Computed values

wolframite-type nickel tungsten oxide, +1.5% isotropic strain within the (100) plane by r2SCAN (remark: not the ground state) => volume 10.8 Å³ per atom; vs measured: unstrained NiWO4 (P2/c): volume = 10.65 Å³/atom (diffraction)
Zn$_2$CuBS$_4$ in I$\bar{4}$, No. 82 by HSEsol => elastic constant C33 139.2 GPa, elastic constant C44 63.36 GPa, highest zone-centre vibration of the computed cell 665.9 cm⁻¹, Poisson's ratio (Hill average) 0.293, longitudinal speed of sound in a polycrystal 6.239 km/s, transverse speed of sound in a polycrystal 3.377 km/s
lanthanum gallium germanide (La$_2$GaGe) in Fm$\bar{3}$m, No. 225 by SevenNet-l3i5 (machine-learned potential) => formation energy -0.66 eV per atom
sodium cadmium gallium sulfide (NaCd$_2$GaS$_4$) in I$\bar{4}$2m, No. 121 by PET-MAD-S 1.6 (machine-learned potential) => elastic constant C44 24.10 GPa, Poisson's ratio (Hill average) 0.365, longitudinal speed of sound in a polycrystal 4.242 km/s, transverse speed of sound in a polycrystal 1.956 km/s, elastic Debye temperature 227.0 K
rock-salt InN in Fm-3m, -3% uniaxial strain along [110] by optB88-vdW => computed band gap 0.00 eV; vs measured: unstrained InN (wurtzite, P63mc): band gap = 0.69 eV (0 K)
KNaLi2S2 in P4mm by PET-MAD-S 1.6 (machine-learned potential) => formation energy -1.41 eV per atom
Na2AgAuTe2 in P-6m2 by r2SCAN => volume 26.6 Å³ per atom
HgCu$_2$BrCl$_2$I in P1, No. 1 by PBEsol => electron effective mass 0.19 electron masses
MgZrRhIn in F-43m by r2SCAN => formation energy -0.46 eV per atom
ZrTi in P4/mmm by LDA => density of states within about 0.4 eV of the Fermi level 1.533 states/eV per atom, energy of mixing from Zr and Ti in the Fm-3m structure 40.82 meV/atom
Al$_4$Ga$_3$InLa$_2$Ba$_2$ in I4mm, No. 107 by PET-OMat-S (machine-learned potential) => elastic constant C44 16.54 GPa, Poisson's ratio (Hill average) 0.255, longitudinal speed of sound in a polycrystal 3.265 km/s, transverse speed of sound in a polycrystal 1.872 km/s, elastic Debye temperature 205.1 K
magnesium scandium copper phosphide (MgScCuP$_2$) in P3m1, No. 156 by PET-MAD-S 1.6 (machine-learned potential) (remark: without LO-TO splitting) => highest zone-center phonon 358 cm⁻¹
Hf-Fe-Al compound Hf$_3$FeAl$_4$ in P4/mmm, No. 123 by PBEsol => lowest optical phonon at the zone centre (negative if imaginary) 69.13 cm⁻¹
indium gold antimonide (InAu$_2$Sb) in R$\bar{3}$m, No. 166, uniaxial strain ε = +0.8% along [1$\bar{1}$00] by r2SCAN => density of states within about 0.2 eV of the Fermi level 0.433 states/eV per atom, mean Fermi velocity 11.15 10⁵ m/s, energy relative to the unstrained cell 0.100 meV/atom, uniaxial stress, positive in tension 0.222 GPa
Mg4SeTe3 in R3m, -0.8% biaxial strain in the (0001) plane by G0W0+BSE => refractive index at 589 nm with excitons 2.415
Ge$_3$Si$_3$C$_2$ in R3m, No. 160 by PBEsol (remark: without LO-TO splitting) => highest zone-center phonon 664 cm⁻¹
Ir-Ag-Zn compound Ir$_2$AgZn$_3$ in Cmmm, No. 65 by HISS => lowest optical phonon at the zone centre (negative if imaginary) 67.55 cm⁻¹
NiCuYB$_2$C in I$\bar{4}$m2, No. 119 by LAK => density of states within about 0.2 eV of the Fermi level 0.457 states/eV per atom
strontium copper telluride (SrCu$_2$Te$_2$) in I4/mmm, No. 139, uniaxial strain ε = +2.4% along [100] by HSE12s+SOC => computed smallest direct gap 1.213 eV, energy relative to the unstrained cell 3.693 meV/atom, uniaxial stress, positive in tension 1.953 GPa
tetragonal silicon(IV) sulfide in I$\bar{4}$2d, No. 122, -0.8% isotropic strain within the (001) plane by HSE06 => computed smallest direct gap 4.304 eV
WF$_3$ (tungsten(III) fluoride) in C2/m, No. 12, +1.6% isotropic strain within the (001) plane by HISS => computed band gap 1.31 eV
Ga$_4$In$_2$P$_3$Sb$_3$ in P3m1, No. 156 by PBEsol => shear modulus (Hill average) 32.28 GPa, Young's modulus (Hill average) 81.99 GPa, elastic constant C11 107.7 GPa, elastic constant C12 39.72 GPa, elastic constant C13 30.03 GPa, elastic constant C33 120.0 GPa
Ba-Cu-Ga compound BaCuGa$_3$ in I4mm, No. 107 by PET-OMat-S (machine-learned potential) => elastic constant C44 36.20 GPa, Poisson's ratio (Hill average) 0.268, longitudinal speed of sound in a polycrystal 3.741 km/s, transverse speed of sound in a polycrystal 2.107 km/s, elastic Debye temperature 249.1 K
BiSbOS$_2$ in P4/nmm, No. 129 by TASK => computed smallest direct gap 0.616 eV